We ran PET-OMat-S (machine-learned potential) on SrAuIn2Ge [I4mm] and found that its bulk modulus is 52 GPa.
When MgInGaHfO6 [R3] is calculated with HSE06, the theoretical band gap is 4.65 eV.
When SrCa3Se4 [Pm-3m] is calculated with PBEsol, the shear modulus (Hill average) is 32.99 GPa, the Young's modulus (Hill average) is 81.21 GPa, the highest zone-centre vibration of the computed cell is 187.6 cm⁻¹, the energy of mixing from SrSe and CaSe in the Fm-3m structure is 20.54 meV/atom, the Poisson's ratio (Hill average) is 0.231 and the longitudinal speed of sound in a polycrystal is 4.791 km/s.
We ran DD-RSH-CAM on Mg2InPN4 [Pmn21] and found that its theoretical smallest direct gap is 4.028 eV.
We ran LDA on MoCu [P21/m] (in the MoAg lattice) and found that its density of states within about 0.2 eV of the Fermi level is 0.614 states/eV per atom.
When Rb2FeBr4 [I4/mmm] is calculated with PBEsol (remark: not the ground state), the volume is 31.7 Å³ per atom.
When In4AlSb3P2 [Cm] (+1% (001) biaxial strain) is calculated with r2SCAN+D4, the theoretical smallest direct gap is 0.459 eV.
When CuPt-type InAlP2 (under an applied pressure of 3 GPa) is calculated with HSE06, the theoretical band gap is 1.98 eV. When Al0.5In0.5P (alloy, F-43m) is measured, the smallest direct gap is 2.69 eV (film, 5 K).
We ran rVV10 on Pd2Tl3 [P-3m1] and found that its energy of formation is -0.10 eV per atom.
We ran SevenNet-0 (machine-learned potential) on Cs2SnCl3Br [I4mm] and found that its volume is 40.7 Å³ per atom.
We ran r2SCAN on Hf2N2S [P-3m1] (uniaxial strain ∥ [0001]: +2.25%) and found that its volume is 14.3 Å³ per atom.
We ran PET-OMat-S (machine-learned potential) on Pt2Ni2GeSi [P4mm] (remark: without LO-TO splitting) and found that its top optical phonon is 427 cm⁻¹.
When Ge2MnSe4 [R-3m] (under an applied pressure of 3 GPa) is calculated with HSE06, the theoretical band gap is 0.00 eV.
When Cu5In [C2/m] (+3% biaxial (001) strain at constant perpendicular cell length) is calculated with r2SCAN (remark: without LO-TO splitting), the top optical phonon is 211 cm⁻¹.
We ran PBEsol on Ta2WTi [Fm-3m] (remark: doubtful) and found that its mean Fermi velocity is 4.721 10⁵ m/s.
We ran optPBE-vdW on AlB2-type NbB2 [P6/mmm] and found that its density of states within about 0.4 eV of the Fermi level is 0.362 states/eV per atom, its Drude plasma energy (mean over directions) is 8.370 eV, its Drude plasma energy (in the basal plane) is 8.303 eV, its Drude plasma energy (along c) is 8.503 eV, its resistivity times mean free path, ρλ (mean over directions) is 5.989 10⁻¹⁶ Ω m² and its resistivity times mean free path, ρλ (in the basal plane) is 6.026 10⁻¹⁶ Ω m².
We ran HSE06 on Hg3ZnS3Se [P3m1] (in the Cd3ZnS3Se lattice) and found that its theoretical band gap is 0.54 eV.
When MnCo2Bi [Immm] is calculated with PBEsol, the density of states within about 0.4 eV of the Fermi level is 0.548 states/eV per atom, the spin polarisation near the Fermi level is -1.80 %, the highest zone-centre vibration of the computed cell is 221.7 cm⁻¹ and the largest spin moment on one atom is 3.509 μB.
When Ba3LaC4 [I4/mmm] is calculated with PBEsol, the lowest optical phonon at the zone centre (negative if imaginary) is -103.5 cm⁻¹.
We ran PBEsol on Li2CdSiSe4 [I-4] (uniaxial strain ∥ [100]: -2.4%) and found that its energy relative to the unstrained cell is 1.137 meV/atom and its uniaxial stress, positive in tension is -0.622 GPa.
When TiIr2Ga [I4/mmm] is calculated with WC (remark: doubtful: it includes the strain energy of another functional's geometry), the energy of formation is -0.79 eV per atom.
We ran HSE06 on GeTe2 [Fdd2] (-1.5% biaxial strain in the (001) plane) and found that its theoretical band gap is 1.32 eV. Experiment gives GeTe2 (phase not stated) an optical gap of 0.7 eV (film, crystallised by annealing at 200 C, 100 nm thick, Tauc plot).
We ran LDA on Hg3Al3S3IBr2 [P31m] and found that its hole mass (harmonic mean over directions) is 0.186 m_e.
We ran PET-OMat-S (machine-learned potential) on HgSc2SeTe3 [P1] and found that its lowest optical phonon at the zone centre (negative if imaginary) is 25.06 cm⁻¹.